## zinc-blende SiGe (F-43m), at 3 GPa
revTPSS results
remark: without LO-TO splitting
highest optical phonon frequency at Γ: 423 cm⁻¹
observed: Si0.5Ge0.5 (diamond-type random alloy, Fd-3m): highest zone-centre phonon = 490 cm⁻¹ (film, 300 K, Raman scattering)

## Ge5 Pb1 (P3m1, #156)
MACE-MPA-0 (machine-learned potential) results
remark: without LO-TO splitting
highest optical phonon frequency at Γ: 248 cm⁻¹

## rock salt ScBi
RPBE results
remark: without LO-TO splitting
highest optical phonon frequency at Γ: 173 cm⁻¹

## Hf1 O4 Si1 (P-6m2, #187), biaxially strained by +2% in the (10-10) plane, cell otherwise fixed
DFT-r2SCAN results
remark: without LO-TO splitting
highest optical phonon frequency at Γ: 1121 cm⁻¹
observed: unstrained Hf1 O4 Si1 (I41/amd): highest zone-centre phonon = 1022 cm⁻¹ (powder, Raman spectroscopy)

## MgHgI4 (P-4m2)
SevenNet-l3i5+D3(BJ) (machine-learned potential) results
remark: without LO-TO splitting
highest optical phonon frequency at Γ: 271 cm⁻¹

## B1 Cu2 K1 N2 (I4/mmm, #139)
PET-OMat-S (machine-learned potential) results
remark: without LO-TO splitting
highest optical phonon frequency at Γ: 1597 cm⁻¹

## Ag1 Mg1 (R-3m, #166), -3% biaxial strain parallel to (0001)
DFT (LDA) results
remark: without LO-TO splitting
highest optical phonon frequency at Γ: 249 cm⁻¹

## 4H-ZnS, +1.6% biaxial strain parallel to (0001)
DFT-PBE results
remark: without LO-TO splitting
highest optical phonon frequency at Γ: 321 cm⁻¹
observed: unstrained ZnS (F-43m): highest zone-centre phonon = 277 cm⁻¹ (Raman scattering at room temperature)

## Ga1 N2 Sc1 (P4/mmm, #123), keeping the ScInN2 lattice
PET-OMat-S (machine-learned potential) results
remark: without LO-TO splitting
highest optical phonon frequency at Γ: 433 cm⁻¹

## Pb1 S1 Se1 Sn1 (Pmm2, #25), biaxially strained by -2.25% in the (001) plane, cell otherwise fixed
DFT (LDA) results
remark: without LO-TO splitting
highest optical phonon frequency at Γ: 151 cm⁻¹

## Heusler VMn2Al (Fm-3m, #225)
DFT-r2SCAN results
remark: doubtful; without LO-TO splitting
highest optical phonon frequency at Γ: 332 cm⁻¹

## rutile SnO2 (P4_2/mnm, #136), uniaxial ε_[001] = +2%, ε⊥ = 0
DFT-PBEsol results
remark: without LO-TO splitting
highest optical phonon frequency at Γ: 712 cm⁻¹
observed: unstrained SnO2 (rutile, P42/mnm): highest zone-centre phonon = 782 cm⁻¹ (single crystal, B2g, Raman active)

## Pt1 S3 Se1 Sn1 (P3m1, #156), -1.6% biaxial strain parallel to (0001)
PBE+D3(BJ) results
remark: without LO-TO splitting
highest optical phonon frequency at Γ: 340 cm⁻¹

## Mg3 Zr1 (Pm-3m, #221), keeping the ZrCd3 lattice
PET-OMat-S (machine-learned potential) results
remark: without LO-TO splitting
highest optical phonon frequency at Γ: 265 cm⁻¹

## Br2 Hg1 (P4_2/nmc, #137), -2% biaxial strain parallel to (001)
DFT (LDA) results
remark: without LO-TO splitting
highest optical phonon frequency at Γ: 177 cm⁻¹

## C4 Si1 Sn3 (P-43m, #215), +0.75% biaxial strain parallel to (001)
DFT-PBEsol results
remark: without LO-TO splitting
highest optical phonon frequency at Γ: 683 cm⁻¹

## C2 Hf1 Ti1 (P4/mmm, #123)
PET-OMAD-S (machine-learned potential) results
remark: without LO-TO splitting
highest optical phonon frequency at Γ: 646 cm⁻¹

## GaAlN2 (R3m), +3% biaxial strain in the (11-20) plane
PET-MAD-S 1.6 (machine-learned potential) results
remark: without LO-TO splitting
highest optical phonon frequency at Γ: 674 cm⁻¹

## ZrMoN2 (R-3m)
PET-OMAD-S (machine-learned potential) results
remark: without LO-TO splitting
highest optical phonon frequency at Γ: 559 cm⁻¹

## zinc blende CdSe
DFT-r2SCAN results
remark: without LO-TO splitting
highest optical phonon frequency at Γ: 164 cm⁻¹
observed: zone-centre TO phonon = 169 cm⁻¹ (zincblende, 300 K)

## 3R-AgCoO2
SevenNet-0 (machine-learned potential) results
remark: without LO-TO splitting
highest optical phonon frequency at Γ: 471 cm⁻¹

## Br1 Cd1 N1 Zn1 (R3m, #160)
PET-OMat-S+D3(BJ) (machine-learned potential) results
remark: without LO-TO splitting
highest optical phonon frequency at Γ: 326 cm⁻¹

## Al1 La1 O4 Pb1 (I4mm, #107)
DFT-r2SCAN results
remark: without LO-TO splitting
highest optical phonon frequency at Γ: 638 cm⁻¹

## Ta1 W4 (Fmmm, #69)
EAM (force field) results
remark: without LO-TO splitting
highest optical phonon frequency at Γ: 225 cm⁻¹

## Hg3 Te4 Zn1 (P-4m2, #115), biaxially strained by +2.4% in the (001) plane, cell otherwise fixed
Stillinger-Weber (force field) results
remark: without LO-TO splitting
highest optical phonon frequency at Γ: 246 cm⁻¹

## Co2 Ge1 P1 (P-6m2, #187)
PET-OMat-S (machine-learned potential) results
remark: without LO-TO splitting
highest optical phonon frequency at Γ: 326 cm⁻¹

## Al2 C3 Nb5 (R-3m, #166)
PET-OMAD-S (machine-learned potential) results
remark: without LO-TO splitting
highest optical phonon frequency at Γ: 636 cm⁻¹

## In2 La1 O6 Sb1 (R32, #155)
MACE-MPA-0 (machine-learned potential) results
remark: without LO-TO splitting
highest optical phonon frequency at Γ: 593 cm⁻¹

## wurtzite GaN, +1.6% biaxial strain parallel to (11-20)
DFT-PBEsol results
remark: without LO-TO splitting
highest optical phonon frequency at Γ: 654 cm⁻¹
observed: unstrained GaN (P63mc): highest zone-centre phonon = 692 cm⁻¹ (300 K, inelastic x-ray scattering)

## Pb3 Si1 (P3m1, #156)
DFT-PBEsol results
remark: without LO-TO splitting
highest optical phonon frequency at Γ: 256 cm⁻¹

## WMo2 (P-3m1)
DFT-r2SCAN results
remark: without LO-TO splitting
highest optical phonon frequency at Γ: 242 cm⁻¹

## Ca1 Cd2 Sb2 (P-3m1, #164), keeping the CaMn2Sb2 lattice
DFT-PBE results
remark: without LO-TO splitting
highest optical phonon frequency at Γ: 192 cm⁻¹